Simulation summary

| Compound | Symmetry | Method | Remark | net magnetization [Bohr magnetons per atom] | experimental value |
|---|---|---|---|---|---|
| Sr5Ge2Sb | I4/mcm, #140 | DFT (r2SCAN) | - | 0.00 | - |
| K2NiI2Br2 | Fmmm, #69 | r²SCAN+U+rVV10 | - | 0.00 | - |
| Sr5Si2As | I4/mcm, #140 | DFT (r2SCAN) | - | 0.00 | - |
| WO2 | I41md, #109 | DFT (r2SCAN) | - | 0.00 | - |
| Ba5Sn2Bi | I4/mcm, #140 | DFT (r2SCAN) | - | 0.00 | - |
| Y3InGa3 | C2/m, #12 | DFT (r2SCAN) | - | 0.00 | - |
| SrCa2Ge | Cmcm, #63 | DFT (r2SCAN) | - | 0.01 | - |
| Ca2PdAl | R3m, #160 | r²SCAN+rVV10 | - | 0.01 | - |
| Ba6As2P | P21/c | r²SCAN+rVV10 | - | 0.00 | - |
| BaRuV2O8 | C2/m, #12 | DFT (r2SCAN) | - | 0.17 | - |
| delafossite CuFeO2 | R-3m, #166 | r²SCAN0 | in its own antiferromagnetic order | 0.00 | saturation moment per atom = 1.25 μB (delafossite, rhombohedral, powder, in a saturating field, 8 K, pulsed-field magnetization) |
| Sr7Y6F31 | R3, #146 | DFT (r2SCAN) | - | 0.00 | - |
| K2TlNp2O7 | Cc, #9 | DFT (r2SCAN) | - | 0.00 | - |
| RbY6C2Br12 | P-1, #2 | r²SCAN+rVV10 | - | 0.00 | - |
| LuCo3 | R-3m, #166 | DFT (r2SCAN) | - | 1.06 | - |